compound & space group & case & theory & remark & electron effective mass [electron masses] & measured \\
\hline
wurtzite ZnTe & - & -1.6% biaxial strain in the (10-10) plane & HSE06 & - & 0.15 & unstrained ZnTe (F-43m): electron mass = 0.13 m_e \\
orthorhombic ZnHg$_2$CdS$_4$ & Ama2 & - & optB88-vdW & - & 0.05 & - \\
orthorhombic CSe$_2$ & Pnma & - & rev-vdW-DF2 & doubtful & 1.40 & - \\
triclinic C$_{18}$H$_{12}$F$_4$ & P$\bar{1}$ & - & rVV10 & doubtful: the cell isn't fully relaxed & 1.82 & - \\